MgB2F8 (P-3m1, No. 164); PBE+D3(BJ); heat of formation -3.0 eV per atom
Ag2AlBZrO6 (R3m, No. 160); SCAN; heat of formation -2.2 eV per atom
Ru2CoNiSi8 (Cm, No. 8), -2% uniaxial strain along [010]; PBEsol; V/N 14 Å³/atom
PdPtSe2S2, freestanding sheet, +1.5% uniaxial strain along a shortest lattice vector; PET-OMAD-S+D3(BJ) (machine-learned potential) (remark: without LO-TO splitting); highest phonon wavenumber at q = 0 (without LO–TO splitting) 425 cm⁻¹
zirconium(III) nitride (ZrN) (P63/mmc, No. 194), +1% uniaxial strain along [0001]; PBEsol; lowest zone-center optical phonon frequency (negative if imaginary) 176.4 cm⁻¹
4H-zinc monoselenide; SevenNet-l3i5 (machine-learned potential); V/N 24 Å³/atom [experiment: ZnSe (F-43m): volume 22.55 Å³/atom (diffraction)]
barium cuprate (BaCuO2) (Pmma, No. 51); MACE-MPA-0 (machine-learned potential); shear modulus (VRH average) 31.45 GPa; Hill-averaged Young's modulus 83.82 GPa; relative energy E_rel (reference: Cmcm structure) 89.69 meV atom⁻¹; ν (Hill average) 0.333; vL (polycrystal) 4.599 km/s; polycrystalline shear wave velocity 2.304 km/s
GaB2N2P (Amm2, No. 38); r2SCAN+rVV10; calculated E_gap 1.2 eV
ordered InSe0.125S0.875 (P3m1, No. 156), at 0.5 GPa; PBE0@PBE; calculated minimum direct energy gap 2.091 eV
ordered NiGe0.5Si0.5 (Pmn21, No. 31), +2% biaxial strain in the (010) plane; PBE; V/N 13 Å³/atom
AlB7N8 (Fmm2), at 0.5 GPa; r2SCAN+D3(BJ) (remark: doubtful); hole conductivity effective mass (directional harmonic mean) 1.313 m0
RbKHgO2 (I4mm), +2.4% uniaxial strain along [001], other dimensions held; PBE (remark: without LO-TO splitting); highest phonon wavenumber at q = 0 (without LO–TO splitting) 571 cm⁻¹
antimony(III) iodide (SbI3) (P63, No. 173); rSCAN; calculated E_gap 1.9 eV [experiment: SbI3 (R-3): band gap 2.1 eV (single crystal, 295 K, optical absorption)]
SnC3 (P-4m2, No. 115), +0.8% uniaxial strain along [001]; PBE; average transverse strain -0.206 %
thallium gallium selenide (TlGaSe2) (I4/mcm, No. 140); r2SCAN; V/N 27 Å³/atom [experiment: volume 26.01 Å³/atom (diffraction)]
MoSeTe (R3m, No. 160), +4.5% shear strain between [1-100] and [0001]; GW (G₀W₀@PBEsol); calculated minimum direct energy gap 1.714 eV
Zr3WGe3Si5 (P2); r2SCAN; V/N 16 Å³/atom
barium disulfide (BaS2) (C2/c, No. 15), +2.25% shear strain between [100] and [010]; PBE; lowest zone-center optical phonon frequency (negative if imaginary) 64.74 cm⁻¹
B2NP (P3m1, No. 156); MACE-MPA-0 (machine-learned potential); elastic constant C44 87.18 GPa; ν (Hill average) 0.290; Vickers hardness (empirical model) 13.83 GPa; vL (polycrystal) 10.07 km/s; polycrystalline shear wave velocity 5.481 km/s; θD from elastic constants 873.0 K
w-boron nitride (P63mc, No. 186), +3.38% shear strain between [1-100] and [11-20]; GLLB-SC; calculated minimum direct energy gap 10.54 eV [experiment: BN (hexagonal (h-BN), P63/mmc): smallest direct gap 6.45 eV (film, doped, 300 K, photocurrent excitation spectroscopy)]
kyanite (Al2SiO5) (P-1), at 4.5 GPa; PBEsol; V/N 9 Å³/atom [experiment: Al2SiO5 (P-1) at ambient pressure: volume 9.13 Å³/atom (diffraction)]
MgCd2ZnO4 (Amm2), -1.2% biaxial strain in the (001) plane; PBEsol; calculated E_gap 0.3 eV
rock-salt lanthanum monoarsenide; SevenNet-l3i5 (machine-learned potential); V/N 30 Å³/atom [experiment: volume 29.09 Å³/atom (diffraction)]
HgMnSSe (Cm), +1.5% biaxial strain in the (001) plane; LDA; largest local spin magnetic moment μ_spin 3.971 μB
rock-salt aluminium nitride, +2% uniaxial strain along [111]; PBE+D3 (remark: without LO-TO splitting); highest phonon wavenumber at q = 0 (without LO–TO splitting) 443 cm⁻¹ [experiment: AlN (F-43m): highest zone-centre phonon 646 cm⁻¹ (film, infrared spectroscopic ellipsometry)]
titanium monosilicide (TiSi) (Cmmm, No. 65), +1% uniaxial strain along [010]; PBE; longest Si bond length in the first coordination shell 2.854 Å; average transverse strain -0.277 %
Na2SrPbS4 (I-42m, No. 121); PET-MAD-S 1.6 (machine-learned potential); elastic constant C44 8.18 GPa; ν (Hill average) 0.339; vL (polycrystal) 3.473 km/s; polycrystalline shear wave velocity 1.716 km/s; θD from elastic constants 193.3 K
ordered Ge0.5Si0.5O2 (F-43m, No. 216); PBE; theoretical density 2.325 g/cm^3; average nearest-neighbor distance ⟨dNN⟩ 1.645 Å
Cd2HgS2Te (P3m1, No. 156); r2SCAN; V/N 29 Å³/atom
SnSSe (P-3m1, No. 164), +1.5% biaxial strain in the (0001) plane; PBE+D3(BJ); lattice parameter along the a axis 3.811 Å; c lattice constant 11.62 Å; theoretical density 5.221 g/cm^3; average nearest-neighbor distance ⟨dNN⟩ 2.658 Å; minimum first-shell coordination distance d_min of S 2.627 Å; longest S bond length in the first coordination shell 2.627 Å [experiment: unstrained SnSSe (CdI2 type (C6), P-3m1): a = 3.723 Å]
Cr3GaO (Pm-3m), at 5 GPa; vdW-DF-cx; V/N 11 Å³/atom
ordered InP0.5As0.5 (R3m, No. 160); PBE; lattice parameter along the a axis 4.294 Å; c lattice constant 21.05 Å; theoretical density 4.973 g/cm^3; average nearest-neighbor distance ⟨dNN⟩ 2.608 Å; minimum first-shell coordination distance d_min of In 2.584 Å; longest In bond length in the first coordination shell 2.675 Å